KAgReCl$_6$ (P312, No. 149)
functional: r²SCAN
cell volume per atom: 28.9 Å³ per atom

KNbO3 (P4mm)
functional: r²SCAN
cell volume per atom: 13.0 Å³ per atom
expt.: volume 12.98 Å³/atom (diffraction)